| compound | space group | case | experiment | theory | result |
|---|---|---|---|---|---|
| hafnium vanadium fluoride HfVF6 | No. 225 | - | - | r²SCAN+rVV10 | calculated least direct gap 2.46 eV |
| NaLiBe2N2 | I4/mcm | - | - | HSE06 | calculated least direct gap 3.56 eV; density 2.18 g/cm³ |
| magnesium aluminum hydride MgAl2H8 | No. 1 | - | - | HSE06 | calculated band gap 4.18 eV |
| lithium iron chloride LiFeCl4 | No. 43 | - | - | r²SCAN+U | density 2.75 g/cm³; energy above competing phases 48 meV/atom |
| V2MoN3 | P63/mmc | - | - | PBE | volume 9.1 Å³/atom |
| barium cobalt oxide BaCo2O4 | No. 11 | - | - | r²SCAN+U | formation energy -1.77 eV/atom |
| calcium palladium bromide Ca3PdBr4 | No. 164 | - | - | r²SCAN+rVV10 | formation energy -1.79 eV/atom |
| copper rhenium oxide CuReO4 | No. 216 | spin-paired calculation | - | r2SCAN | volume 25.7 Å³/atom |
| chromium titanium oxide CrTiO3 | No. 155 | - | - | r²SCAN+rVV10 | calculated band gap 0.00 eV |
| Ba3Zr2O7 | I4/mmm | - | - | derived from the RPA on formation and cohesion (on PBEsol's orbitals) | formation energy per O atom by the RPA -5.89 eV |
| potassium tantalum nitride KTaN2 | No. 122 | - | - | r²SCAN+rVV10 | formation energy -1.13 eV/atom |
| NaBa2O(BO3) | No. 15 | - | - | r2SCAN | magnetic moment 0.00 μB/atom |
| BaZnSbF | No. 129 | - | - | r2SCAN | shear modulus 20 GPa; Young's modulus 52 GPa |
| Cs4CrP2Cl | No. 87 | - | - | r²SCAN+rVV10 | density 4.22 g/cm³; cohesive energy 2.76 eV/atom; states at Fermi level 0.266 per eV per atom |
| potassium cobalt oxide KCoO2 | No. 19 | - | KCoO2 (tetragonal, P4/nmm): density = 3.65 g/cm³ (powder, directly measured, not X-ray density) | r²SCAN+U | density 3.45 g/cm³ |
| RbClO3 | No. 160 | - | - | DD-r²SCANH with spin-orbit coupling | calculated band gap 9.26 eV |
| lithium tantalum oxide Li3TaO4 | No. 13 | - | - | r2SCAN | density 5.92 g/cm³; energy above competing phases -23 meV/atom; cohesive energy 5.71 eV/atom |
| strontium gallium phosphide Sr3GaP3 | No. 64 | - | - | r²SCANh | calculated band gap 1.50 eV |
| cesium iodide CsI | No. 139 | - | CsI (Pm-3m): volume = 47.62 Å³/atom (diffraction) | PBE | volume 93.8 Å³/atom |
| Ca2CuO2Cl2 | No. 139 | - | ordered moment = 0.25 μB (for Cu, neutron diffraction) | r²SCAN+rVV10 | largest atomic moment 0.50 μB; magnetisation 0.00 T; lead of parallel spins over the best other order -83 meV per magnetic atom |
| M-Nb2O5 | - | - | - | r²SCAN+rVV10 | magnetic moment 0.00 μB/atom |
| Tl2PtI5 | P2/m | - | - | HSE06 | calculated band gap 1.34 eV |
| Ni3InH | Pm-3m | - | - | r2SCAN | density 9.35 g/cm³; energy above competing phases -49 meV/atom; cohesive energy 3.88 eV/atom; states at Fermi level 0.19 per eV per atom |
| (C6H2O2Cl2)(Cl2) | No. 2 | - | - | r²SCAN+rVV10 | magnetic moment 0.00 μB/atom |
| manganese iron beryllium silicide Mn4Fe2BeSi2 | No. 38 | - | - | PBE | volume 11.2 Å³/atom |
| Mn-Ru-Pd compound Mn2RuPd | No. 225 | - | - | r2SCAN | density 9.30 g/cm³; cohesive energy 4.43 eV/atom; states at Fermi level 0.96 per eV per atom |
| thallium telluride TlTe | No. 160 | - | TlTe (tetragonal, I4/mcm): density = 8.42 g/cm³ | vdW-DF-cx | density 7.57 g/cm³; states at Fermi level 0.15 per eV per atom |
| thallium yttrium zirconium sulfide TlYZrS6 | No. 12 | - | - | HSE06 | calculated band gap 2.04 eV |
| tungsten oxide WO2 | No. 160 | - | WO2 (P21/c): volume = 11.09 Å³/atom (diffraction) | PBE | volume 13.9 Å³/atom |
| potassium iodide KI | No. 194 | - | KI (Fm-3m): volume = 43.78 Å³/atom (diffraction) | PBE | volume 46.4 Å³/atom |
| strontium gold nitride SrAuN | No. 12 | - | - | r2SCAN | volume 21.6 Å³/atom |
| lithium aluminum phosphide Li3AlP2 | No. 72 | - | - | HSE06 | formation energy -0.84 eV/atom |